1. Y3Ba4NaH6O6 (P21/c): r2SCAN meta-GGA computed minimum direct band gap 3.40 eV
2. Co2Ti2GeTe (Pmc21): r2SCAN meta-GGA (remark: the magnetic order is undecided) largest atomic magnetic moment 0.39 Bohr magnetons, saturation magnetic polarisation Js 0.00 T, modulus of the electron spin polarization P(EF) 0.00 %, energy advantage of parallel spin alignment over the best alternative arrangement -1 meV per magnetic atom
3. K8Zn11GeS16 (C2): r2SCAN meta-GGA elastic shear modulus 12 GPa, E-modulus 31 GPa
4. Hf5ZrN5 (C2/m), (20-1) surface: r2SCAN meta-GGA surface energy 1.72 J/m2
5. calcium yttrium thorium selenide CaY2Th4Se12 (P-31m): G0W0 with spin-orbit coupling computed band gap 3.41 eV
6. KBiTe2 (C2/c): r2SCAN meta-GGA volume per atom 40.9 Å^3/atom
7. pyrochlore lanthanum hafnate (Fd-3m): an estimate of Ce³⁺'s light (r²SCAN+U ΔSCF and a learned potential's force constants) predicted Stokes shift ΔS of the Ce³⁺ activator 0.15 eV, estimated PL linewidth of each Ce(III) doublet component at room temperature 155 meV
8. TaIr7 intermetallic (P-6m2): r2SCAN meta-GGA crystallographic density Dx 21.77 g/cm3, energy relative to competing phases 64 meV atom⁻¹, energy of cohesion 7.54 eV per atom, DOS(EF) 0.90 per eV per atom
9. zinc aluminum tin phosphide ZnAl2SnP4 (I-4): r2SCAN meta-GGA bulk modulus B0 82 GPa
10. thallium scandium indium selenide Tl3ScIn2Se6 (P-3m1): r²SCAN+rVV10 elastic shear modulus 25 GPa, E-modulus 64 GPa
11. Sr2TaO4 (I4/mmm): r2SCAN meta-GGA ΔEf -3.06 eV per atom
12. Mg2P2Se6 (R-3): the study of doping limits (r²SCAN+rVV10, against HSE06's band edges) p-type pinning level E_pin − E_VBM 0.19 eV, upper limit of the Fermi level under n-type doping, measured down from the CBM 0.87 eV
13. Y2Pb3O2 (I4/mmm): r2SCAN meta-GGA volume per atom 22.1 Å^3/atom
14. ZnRa2TeO6 (P63mc): r2SCAN meta-GGA volume per atom 14.8 Å^3/atom
15. MgFePd2 intermetallic (I4/mmm): r2SCAN meta-GGA net spin moment 0.91 Bohr magnetons per atom
16. Sn3SiO5 (Cc): r2SCAN meta-GGA crystallographic density Dx 5.06 g/cm3, energy relative to competing phases 108 meV atom⁻¹, energy of cohesion 5.02 eV per atom
17. strontium lanthanum aluminum oxide Sr2LaAlO5 (Ima2): PBEsol ΔSCF, scaled to measurement estimated lowest 4f→5d absorption energy of Ce³⁺ 2.75 eV
18. MoCd30NaTe24Se8 (Cmm2): r²SCAN+rVV10 bulk modulus B0 43 GPa
19. Ti4Ni3Pd9 intermetallic (Amm2): r2SCAN meta-GGA bulk modulus B0 200 GPa
20. calcium zinc oxide Ca3ZnO (Pm-3m), (100) surface: r2SCAN meta-GGA (remark: on the Ca2O side of (100), N next to Ca, H to O) r²SCAN co-adsorption energy of adjacent NH3 fragments -0.38 eV
21. Cd3SiO5 (P4/nmm), (101) surface: r2SCAN meta-GGA VBM depth below vacuum 6.00 eV
22. NdOsB4 (Pbam), (110) surface: r2SCAN meta-GGA surface energy 2.49 J/m2
23. inverse spinel magnesium indium oxide (P4122), compare: mixture: LDA against the same mixture relaxed again LDA energy relative to the mixture of competing phases 34 meV atom⁻¹
24. magnesium zinc oxide MgZnO2 (Pna21): r2SCAN meta-GGA splitting between the lowest and next conduction bands at the conduction band minimum 4.19 eV, smallest energy separation to the next band among states near the valence band maximum 0.00 eV, hole effective mass in the lightest direction 3.40 m₀, effective hole mass mh* along the direction of largest mass 4.52 m₀, energy separation between the VBM and the opposite-spin valence band edge 0.00 eV, splitting between the top two valence bands at the VBM 0.02 eV
25. magnesium zinc gallium selenide Mg2Zn9GaSe12 (Pm): r²SCANh volume per atom 23.6 Å^3/atom
26. Zr4Mn3Fe3Ni2 (Amm2): r2SCAN meta-GGA volume per atom 15.3 Å^3/atom
27. iron monoboride (Pccn): r2SCAN meta-GGA volume per atom 8.3 Å^3/atom [expt.: FeB (Pnma): volume 8.23 Å³/atom (300 K, diffraction)]
28. silica (Pm-3m), H interstitial defect: derived from HSE06, and from the study of a defect (r²SCAN, against HSE06's band edges) energy of formation of singly positively charged hydrogen with the Fermi energy at the hydrogen donor level 2.94 eV
29. NaSi3As3 (P63/m): r²SCAN+rVV10 elastic shear modulus 9 GPa, E-modulus 23 GPa
30. KMnO4 (Pnma), no spin: r²SCAN+rVV10 crystallographic density Dx 2.92 g/cm3, energy of cohesion 4.20 eV per atom [expt.: KMnO4 (Pnma): density 2.7 g/cm³ (given as specific gravity), cohesive energy 2203.8 kJ/mol (enthalpy of atomisation at 298.15 K)]
31. Zr36Cd15In3N19 (P3m1): r2SCAN meta-GGA volume per atom 17.4 Å^3/atom
32. cristobalite-like GeSe2 (I-42d): r²SCAN+rVV10 volume per atom 27.0 Å^3/atom